Simulation summary

According to HISS, trigonal Cd6SSe5 [P3m1, trigonal] has a calculated band gap of 1.97 eV.
At the AM05 level, Sr6Ag3AlSn2 [C2] (-1% uniaxial strain along [001]) shows a density of states within about 0.4 eV of the Fermi energy of 0.696 states/eV per atom.
According to DFT (LDA), PbS2 [Pa-3] has a calculated band gap of 0.68 eV.
According to PET-OMat-S (machine-learned potential), tetragonal Zn4Cu2Ga [I4/mmm, tetragonal] has a lowest optical-branch frequency at the BZ center (negative for an imaginary mode) of -59.08 cm⁻¹.
According to DFT-r2SCAN, zinc-blende MgTe (uniaxially strained by +2% along [110], zero transverse strain) has a calculated smallest valence-to-conduction band gap at the same k-point of 2.951 eV. Experimentally, unstrained MgTe (F-43m) has a band gap of 3.5 eV (quoted in the Experimental column of Table 1).
At the PET-MAD-S 1.6 (machine-learned potential) level, MgZnTe2 [P-4m2] (-2.4% uniaxial strain along [001]) shows a strain energy per atom of 1.681 meV per atom and a uniaxial stress (tension positive) of -0.688 GPa.
According to Stillinger-Weber (force field), orthorhombic Cd3S2Se [Cmc2_1, orthorhombic] has an average volume per atom of 25.8 Å³/atom.
At the TASK level, triclinic CdZnSi2SbP3 [P1, triclinic] (P = 4 GPa) shows a calculated band gap of 1.62 eV.
At the DFT-HSE06 level, hexagonal La2AgSi3 [P-6m2, hexagonal] shows a calculated band gap of 0.00 eV.
According to DFT (LDA), monoclinic PtAu3 [C2/m, monoclinic] (biaxial ε∥ = +2.4%, (001) plane) has a mean Fermi speed of 7.714 10⁵ m/s.
According to PET-OMat-S (machine-learned potential), TaNi5Al4 [P4/mmm] has an arithmetic mean of the Voigt and Reuss shear moduli of 65.37 GPa, a VRH Young's modulus of 173.4 GPa, a second-order elastic constant C11 of 208.3 GPa, a second-order elastic constant C12 of 142.3 GPa, a second-order elastic constant C13 of 150.2 GPa and a second-order elastic constant C33 of 199.9 GPa.
According to DFT-PBEsol, orthorhombic Sr2Cu2Al [Immm, orthorhombic] has a mass density of 4.574 g/cm³, a ⟨dNN⟩ of 2.792 angstrom, a lattice constant a of 4.319 angstrom, a length of lattice vector b of 5.840 angstrom, a c-axis lattice parameter of 9.480 angstrom and a mean bond length between the Cu site and its 10 nearest neighbours of 3.029 angstrom.
According to r2SCAN+SOC, hexagonal TiMo2GaC2 [P6_3/mmc, hexagonal] (in the unit cell of TiMo2AlC2) has a density of states within about 0.4 eV of the Fermi energy of 0.419 states/eV per atom.
According to DFT-r2SCAN, monoclinic CaMg3Se4 [Cm, monoclinic] (P = 3 GPa) has an average volume per atom of 24.9 Å³/atom.
At the PET-OMAD-S (machine-learned potential) level, InCdBiCl6 [P312] shows a lowest optical-branch frequency at the BZ center (negative for an imaginary mode) of 31.93 cm⁻¹.
According to BEEF-vdW, CdGa4P4Se [R3m] has a ΔEf of -0.42 eV atom⁻¹.
According to DFT-PBEsol, tetragonal YScIn2N4 [P4mm, tetragonal] (biaxial ε∥ = -1%, (001) plane) (remark: without LO-TO splitting) has a highest optical phonon frequency at Γ of 596 cm⁻¹.
According to DFT-PBEsol, TaNbMn [Imma] (on the lattice of TaVMn) has a lowest optical-branch frequency at the BZ center (negative for an imaginary mode) of 100.7 cm⁻¹.
According to DFT-r2SCAN, tetragonal CdIn5 [P4/mmm, tetragonal] has a density of states within about 0.2 eV of the Fermi energy of 0.434 states/eV per atom.
At the DFT-PBEsol level, BiTlF6 [R-3] (remark: doubtful) shows a lattice constant a of 5.908 angstrom and a c-axis lattice parameter of 15.38 angstrom.
At the DFT-r2SCAN level, triclinic BeCu2SnSeS3 [P1, triclinic] (P = 5 GPa) (remark: without LO-TO splitting) shows a highest optical phonon frequency at Γ of 557 cm⁻¹.
At the DFT-PBEsol level, orthorhombic W2Cr3Mo [Amm2, orthorhombic] shows an average volume per atom of 13.5 Å³/atom.
According to SCAN+rVV10, tetragonal Y2TiRh3 [P4/mmm, tetragonal] (remark: doubtful: it includes the strain energy of another functional's geometry) has a ΔEf of -0.89 eV atom⁻¹.
At the HSEsol level, trigonal Fe2Zn2Ge [P-3m1, trigonal] shows an average volume per atom of 14.9 Å³/atom.